According to WC, SnMoO4 [I41md] has a net magnetic moment of 0.3 μB/atom. At the MACE-MPA-0 (machine-learned potential) level, Eu2GeSiZn2 [P-6m2, no. 187] (1/1 SL) shows a shear modulus (Hill average) of 33.71 GPa, a Young's modulus (Hill average) of 82.48 GPa, a highest zone-centre vibration of the computed cell of 253.7 cm⁻¹, a Poisson's ratio (Hill average) of 0.223, a longitudinal speed of sound in a polycrystal of 3.798 km/s and a transverse speed of sound in a polycrystal of 2.266 km/s. At the HSE06 hybrid DFT level, CoSi [Pnma] shows a volume of 11 Å³/atom. At the HSE06 hybrid DFT level, LaLuO3 [P2/c, no. 13] (2/2 SL) shows a mean electron effective mass of 1.45 m_e. According to DFT (PBEsol), BaGe2PtSn [I4mm, no. 107] has a bulk modulus of 82 GPa. According to MACE-MPA-0+D3(BJ) (machine-learned potential), ZnCdTi2O6 [R3] (1 + 1 superlattice) has a formation energy of -2.5 eV/atom. At the MGGAC level, Al3Fe4Si [P4/mmm, no. 123] shows a density of states within about 0.4 eV of the Fermi level of 0.557 states/eV per atom, a spin polarisation near the Fermi level of -14.90 % and a largest spin moment on one atom of 1.029 μB. At the MS-PBEl level, CeO4Sn [P4/mmm, no. 123] (1/1 SL) shows a volume of 12 Å³/atom. According to DFT-LDA, BrClH2O2Pb2 [P3m1, no. 156] has a mean electron effective mass of 0.49 m_e. Measurements on CoO2Pt (R-3m) find a band gap of 0 eV (delafossite 3R, metallic, no gap). At the DFT (PBEsol) level, delafossite CoO2Pt shows a calculated band gap of 0.0 eV. At the SevenNet-l3i5 (machine-learned potential) level, AgLaPb [P63mc, no. 186] shows a volume of 28 Å³/atom. At the DFT (PBEsol) level, Fe2MoPt4W [P4/mmm, no. 123] (2/2 SL) (remark: doubtful: the k-mesh, or the interpolation on it, may be too coarse) shows a magnetocrystalline anisotropy (positive for an easy axis) of 0.260 meV/atom and a magnetocrystalline anisotropy per volume (positive for an easy axis) of 2.930 MJ/m³. At the DFT (PBEsol) level, As2Ru3 [P-3m1, no. 164] shows a calculated band gap of 0.0 eV. At the r2SCAN meta-GGA level, Zr2SnPt [Amm2] (1 + 1 superlattice) (remark: doubtful: it includes the strain energy of another functional's geometry) shows a formation energy of -0.8 eV/atom. At the BEEF-vdW level, CoMn2Pd [R-3m, no. 166] shows a formation energy of 0.1 eV/atom. At the PET-OMat-S (machine-learned potential) level, BiCsTe2 [R3m, no. 160] shows a bulk modulus of 24 GPa. According to DFT-LDA, MnPtSe4 [C2/m] has a reflectance at 589 nm of 54.97 %, a refractive index at 589 nm of 3.427, an extinction coefficient at 589 nm of 3.293, a refractive index at 193 nm of 1.409 and an extinction coefficient at 193 nm of 1.437. Experimentally, RhTi2 (I4/mmm) has a = 3.078, c = 9.882 Å (MoSi2 type). Experimentally, RhTi2 (phase not stated) has a density of 6.76 g/cm³. According to r2SCAN meta-GGA, RhTi2 [I4/mmm, no. 139] has a lattice constant a of 3.052 Å, a lattice constant c of 9.817 Å, a density of 7.214 g/cm³, a mean distance to the nearest neighbour of 2.678 Å and a mean distance from Rh to its 8 nearest neighbours of 2.678 Å. According to r2SCAN meta-GGA, MgYCuAs2 [P3m1] (remark: doubtful) has a bulk modulus of 71 GPa. At the PET-OMAD-S (machine-learned potential) level, GaNb3PtTa3 [R-3, no. 148] (2/2 SL) shows a formation energy of -0.3 eV/atom. At the PET-MAD-S 1.6 (machine-learned potential) level, SiTiZr [Pma2, no. 28] (2/2 SL) shows a bulk modulus of 116 GPa. At the HSEsol level, AuCaCoSi2 [I-4m2, no. 119] shows a net magnetic moment of 0.4 μB/atom. According to HSE06 hybrid DFT, CdMgSeTe [P4/mmm, no. 123] (3/3 SL) has a density of states within about 0.4 eV of the Fermi level of 0.056 states/eV per atom. At the DFT-LDA level, MnRh2V [P4/mmm, no. 123] (1/1 SL) (remark: not the ground state) shows a calculated band gap of 0.0 eV. At the r2SCAN meta-GGA level, Pb2Sn4S4TeSe [Cm] (2 + 2 superlattice) shows a mean electron effective mass of 0.52 m_e. According to DFT (PBEsol), Ba4Sb2Sn2AsP [P-1] (2 + 2 superlattice) has a volume of 37 Å³/atom. At the HSE12s level, TaRu2In [Fm-3m] shows a volume of 16 Å³/atom. According to HSE06 hybrid DFT, MoS6Se2SnTa2 [Pm, no. 6] (1/1 SL) (remark: doubtful: it includes the strain energy of another functional's geometry) has a formation energy of -0.7 eV/atom. According to MS0, BiNbO4 [Cmc21, no. 36] has an onset of strong absorption (10 per μm) of 3.572 eV, a reflectance at 589 nm of 20.47 %, a refractive index at 589 nm of 2.653, an extinction coefficient at 589 nm of 0.000, a refractive index at 193 nm of 1.856 and an extinction coefficient at 193 nm of 1.757. At the DFT (PBEsol) level, BaCaO4 [Cmme] (2 + 2 superlattice) (remark: doubtful: two programs disagree under PBEsol) shows a hole mass (harmonic mean over directions) of 2.644 m_e. As measured, AgGaS2 (I-42d) has a volume of 21.30 Å³/atom (diffraction). At the DFT (PBEsol) level, chalcopyrite AgGaS2 [I-42d] shows a volume of 21 Å³/atom. At the MACE-MPA-0 (machine-learned potential) level, Co2ScTi4Y [P-1, no. 2] (2/2 SL) shows a bulk modulus of 84 GPa.